First-principles data

compound, symmetry, system, functional, result, expt.
SiO2, "C222_1, #20", +3% uniaxial strain along [001], LAK, cell volume per atom 15 Å3/atom, unstrained SiO2 (C2221): volume 15.08 Å³/atom (diffraction)
Fe2Cr2Bi2O9, "P2_1/c, #14", -, PBE+U, E_form -1.9 eV atom⁻¹, -
FeZn3Ge2O8, P21/c, -, PBE+U, cell volume per atom 12 Å3/atom, -
TiPbO2S, "Amm2, #38", at 4 GPa, optB86b-vdW, computed direct band gap 1.008 eV, -
Sr2CaMoO6, Fm-3m, at 3 GPa, DFT-PBEsol, lowest Γ-point phonon frequency excluding acoustic modes (imaginary reported as negative) -192.8 1/cm, -
Ge2P2Te, -, sheet, PW91, electron work function 5.0 eV, -
ordered GeS0.5Se0.5, "P4/mmm, #123", -, PET-OMAD-S (machine-learned potential), cell volume per atom 20 Å3/atom, -
CdSe, "Fm-3m, #225", -, DFT-PBEsol, cell volume per atom 22 Å3/atom, CdSe (P63mc): volume 28.05 Å³/atom (diffraction)